First-principles data

Within HSE06 hybrid DFT, RbBi2F7 in C2 is found to have a calculated band-gap energy of 6.53 eV.

GdZr2B6 in P63/mmc was studied in r2SCAN meta-GGA, where its incompressibility equals 212 GPa.

Within HSE06 hybrid DFT, rhombohedral CrCl3 in R-3 is found to have a calculated min. direct gap of 3.95 eV. Experiment gives it an optical gap of 1.76 eV (single crystal, low-temperature absorbance).

Within r²SCAN+rVV10, MnSbO4 in I41/a is found to have a net spin moment of 0.67 μB/atom.

TaBe4C3 in R-3m was studied in r2SCAN meta-GGA, where its density equals 6.65 g/cm³, its ΔE vs. competing phases equals 16 meV/atom, its crystal binding energy relative to isolated atoms equals 6.12 eV atom⁻¹ and its total DOS at the Fermi energy equals 0.09 per eV per atom.

Within DFT (PBE), ZrTiNb in P3m1 is found to have a density of 6.59 g/cm³, a ΔE vs. competing phases of 86 meV/atom, a crystal binding energy relative to isolated atoms of 6.07 eV atom⁻¹ and a total DOS at the Fermi energy of 1.35 per eV per atom.

Within r2SCAN meta-GGA, Zr2Fe3Si in R-3m (remark: the magnetic order is undecided) is found to have a maximum local magnetic moment of 2.19 μB, a magnetization of 0.58 T, an abs((N_↑ − N_↓)/(N_↑ + N_↓)) at E_F of 17 % and an energy gain of the FM state over the most stable alternative spin configuration of 2 meV per magnetic atom.

Within r2SCAN meta-GGA, CsFe2O4 in P6322 is found to have a bulk modulus B of 46 GPa, a shear elastic modulus of 19 GPa and a modulus of elasticity in tension of 50 GPa.

Within HSE06 hybrid DFT, niobium(III) iodide (NbI3) in P63/mcm is found to have a net spin moment of 0.00 μB/atom.

B2AsN in I-42d was studied in r2SCAN meta-GGA, where its mean atomic volume equals 9.3 Å³/atom.

Within r²SCAN+U, Cr4Sb3AsO16 in Immm is found to have a maximum local magnetic moment of 2.41 μB, a magnetization of 0.00 T and an energy gain of the FM state over the most stable alternative spin configuration of -13 meV per magnetic atom.

Ni3O2(OH)4 in C2/m was studied in r2SCAN meta-GGA, where its density equals 4.60 g/cm³, its ΔE vs. competing phases equals 33 meV/atom and its crystal binding energy relative to isolated atoms equals 4.16 eV atom⁻¹. Experimentally, Ni3O2(OH)4 (phase not stated) has a density of 3.91 g/cm³ (powder, X-ray density from hexagonal layer-structure cell, X-ray diffraction).

Within DFT (PBE), CsCl-type HoMg is found to have a density of 5.84 g/cm³, a ΔE vs. competing phases of -10 meV/atom and a total DOS at the Fermi energy of 1.39 per eV per atom.

ordered Ba0.5Sr0.5O in P63/mmc was studied in DFT (PBE), where its mean atomic volume equals 19.1 Å³/atom.

Within r2SCAN meta-GGA, YTi2Te4 in C2/m is found to have a formation energy of -1.11 eV atom⁻¹.

Within DFT (PBEsol), Mn5Si3 in P63/mcm is found to have a maximum local magnetic moment of 1.45 μB, a magnetization of 0.04 T, an abs((N_↑ − N_↓)/(N_↑ + N_↓)) at E_F of 13 % and an energy gain of the FM state over the most stable alternative spin configuration of -10 meV per magnetic atom. Measurements on it find an ordered moment of 2.3 μB (for Mn, the largest of the sites' moments).

Within HSE06 hybrid DFT, cuprous iodide (CuI) in C2/m is found to have a calculated band-gap energy of 0.51 eV. When CuI (sphalerite, F-43m) is measured, the band gap is 2.95 eV (298 K, direct).

TiVF6 in Fm-3m was studied in HSE06 hybrid DFT, where its net spin moment equals 0.00 μB/atom.

Within r2SCAN meta-GGA, NaBa2Ca3 in P63/mmc is found to have a mean atomic volume of 51.7 Å³/atom.

hafnium monohydride (HfH) in P63/mmc was studied in r2SCAN meta-GGA, where its density equals 12.76 g/cm³, its ΔE vs. competing phases equals 234 meV/atom, its crystal binding energy relative to isolated atoms equals 4.56 eV atom⁻¹ and its total DOS at the Fermi energy equals 0.84 per eV per atom.

Within r²SCAN+rVV10, Hg3Ga4Se9 in C2 is found to have a density of 6.44 g/cm³.

TiFeGe in P-62m was studied in r2SCAN meta-GGA, where its formation energy equals -0.50 eV atom⁻¹.

Ba3W2O6N2 in R-3m was studied in r2SCAN meta-GGA, where its net spin moment equals 0.00 μB/atom.

Mn2TaMoO6 in R3 was studied in r²SCAN+U, where its density equals 6.76 g/cm³ and its ΔE vs. competing phases equals 15 meV/atom.

Within r2SCAN meta-GGA, K2Be2MnS4 in I222 is found to have a density of 2.56 g/cm³, a ΔE vs. competing phases of 52 meV/atom and a crystal binding energy relative to isolated atoms of 3.96 eV atom⁻¹.

Within r2SCAN meta-GGA, ScCrO4 in I41/amd is found to have an incompressibility of 162 GPa.

Within HSE06 hybrid DFT, Cs2BaOsO6 in Fm-3m is found to have a calculated band-gap energy of 2.28 eV.

Within r2SCAN meta-GGA, K5Na7O6 in P1 (without spin polarization) is found to have a formation energy of -1.23 eV atom⁻¹.

zircon (ZrSiO4) was studied in r²SCAN+rVV10, where its shear elastic modulus equals 108 GPa and its modulus of elasticity in tension equals 279 GPa. As measured, it has a shear modulus of 109 GPa (zircon, single crystal, 298 K, isotropic average, nonmetamict) and a Young's modulus of 207 GPa (zircon, ceramic, 5-15% porosity).

Cs2TiTe3 in Cmcm was studied in DFT (PBE), where its calculated min. direct gap equals 0.44 eV.

Lu2CoSi3 in P6/mmm was studied in r2SCAN meta-GGA, where its incompressibility equals 114 GPa.

Within r2SCAN meta-GGA, Zr2Co2In in P4/mbm is found to have a density of 7.91 g/cm³, a crystal binding energy relative to isolated atoms of 4.99 eV atom⁻¹ and a total DOS at the Fermi energy of 0.74 per eV per atom.